DFT (PBEsol) gives Pd$_{5}$Zn$_{2}$Cu [I4/mmm] (remark: doubtful) an electronic density of states near the Fermi level (within about 0.2 eV) of 0.342 states/eV per atom. DFT (LDA) predicts that L12 Au$_{3}$Cu (remark: doubtful: the k-mesh, or the interpolation on it, may be too coarse) has an electronic density of states near the Fermi level (within about 0.2 eV) of 0.305 states/eV per atom and an avg. Fermi velocity v$_{F}$ of 8.158 10⁵ m/s. rSCAN gives B$_{5}$N$_{3}$As$_{2}$ [Imm2] (at the lattice parameters of B$_{5}$N$_{3}$P$_{2}$) an electronic density of states near the Fermi level (within about 0.2 eV) of 0.032 states/eV per atom. PBEsol+SOC predicts that TiZr2V [F-43m] has an electronic density of states near the Fermi level (within about 0.2 eV) of 1.729 states/eV per atom, a largest local magnetic moment (spin contribution) of 1.769 μB and a maximum absolute local orbital moment of 0.034 μB. rev-vdW-DF2 predicts that PtRhB$_{2}$ [I$\bar{4}$m2] (at p = 4.5 GPa) has an electronic density of states near the Fermi level (within about 0.2 eV) of 0.504 states/eV per atom and an avg. Fermi velocity v$_{F}$ of 4.532 10⁵ m/s. DFT (PBEsol) predicts that linzhiite (iron disilicide) has an electronic density of states near the Fermi level (within about 0.2 eV) of 0.403 states/eV per atom and an avg. Fermi velocity v$_{F}$ of 2.462 10⁵ m/s. r2SCAN+rVV10+SOC predicts that HfNb$_{3}$P$_{4}$ [Pm$\bar{3}$m] (remark: doubtful) has an electronic density of states near the Fermi level (within about 0.2 eV) of 0.737 states/eV per atom. DFT (r2SCAN) gives A15 Ta3Au [Pm-3n] an electronic density of states near the Fermi level (within about 0.2 eV) of 1.365 states/eV per atom, a G$_{H}$ of 79.33 GPa, a Young's modulus (Voigt–Reuss–Hill average) of 212.1 GPa, a second-order elastic constant C$_{11}$ of 419.6 GPa, a second-order elastic constant C$_{12}$ of 115.0 GPa and a second-order elastic constant C$_{44}$ of 49.64 GPa. hybrid DFT (HSE06) predicts that HfNbRuZn [I4/mmm] has an electronic density of states near the Fermi level (within about 0.2 eV) of 0.459 states/eV per atom. DFT (PBEsol) gives Ru$_{2}$Cu [P$\bar{6}$m2] an electronic density of states near the Fermi level (within about 0.2 eV) of 0.840 states/eV per atom, a spin polarization P close to the Fermi level of 0.36 % and a largest local magnetic moment (spin contribution) of 0.344 μB. DFT (PBEsol) predicts that Nb [Fd-3m] has an electronic density of states near the Fermi level (within about 0.2 eV) of 0.992 states/eV per atom, a directionally averaged bare plasma frequency of 4.061 eV and a direction-averaged ρλ of 12.79 10⁻¹⁶ Ω m². Measurements on Nb (Im-3m) find a plasma energy of 7.91 eV (from infrared Drude fit, optical) and a product of resistivity and mean free path of 3.7 10⁻¹⁶ Ω m² (the empirical constant of Goodman and Kuhn). DFT (PBEsol) predicts that Ga4N3As [P3m1] (-1.5% biaxial strain in the (10-10) plane) has an electronic density of states near the Fermi level (within about 0.2 eV) of 0.122 states/eV per atom and a mean in-plane stress σ$_{∥}$ (positive = tensile) of -3.652 GPa. TPSS predicts that Ag [Fm-3m] (-2% uniaxial strain along [110]) has an electronic density of states near the Fermi level (within about 0.2 eV) of 0.266 states/eV per atom, an avg. Fermi velocity v$_{F}$ of 14.15 10⁵ m/s, a directionally averaged bare plasma frequency of 9.131 eV and a direction-averaged ρλ of 8.502 10⁻¹⁶ Ω m². As measured, unstrained Ag (Fm-3m) has a plasma energy of 9 eV. WC predicts that Al3Y [Pm-3m] (on the lattice of Mg3Y) has an electronic density of states near the Fermi level (within about 0.2 eV) of 0.553 states/eV per atom. DFT (r2SCAN) predicts that Mo2IrZn [P4/mmm] (on the lattice of Fe2IrZn) has an electronic density of states near the Fermi level (within about 0.2 eV) of 0.696 states/eV per atom and an avg. Fermi velocity v$_{F}$ of 4.604 10⁵ m/s. WC predicts that Hf$_{4}$Al$_{2}$CF [P$\bar{3}$m1] has an electronic density of states near the Fermi level (within about 0.2 eV) of 0.483 states/eV per atom.